{"formula": "AsI3", "sg": "R-3", "xc": "RPBE", "remark": "it relaxed far from the starting structure", "volume [Å³ per atom]": 79.0, "experimental value": "volume = 40.19 Å³/atom (diffraction)"}
{"formula": "KSbSe2", "sg": "P-1", "xc": "HSE06", "volume [Å³ per atom]": 33.8, "experimental value": "volume = 30.48 Å³/atom (diffraction)"}
{"formula": "inverse spinel MgIn2S4", "sg": "Imma", "xc": "BLYP", "volume [Å³ per atom]": 24.0, "experimental value": "MgIn2S4 (Fd-3m): volume = 21.80 Å³/atom (diffraction)"}
{"formula": "NiSO4", "sg": "Cmcm", "xc": "PBE", "volume [Å³ per atom]": 11.1, "experimental value": "volume = 10.68 Å³/atom (diffraction)"}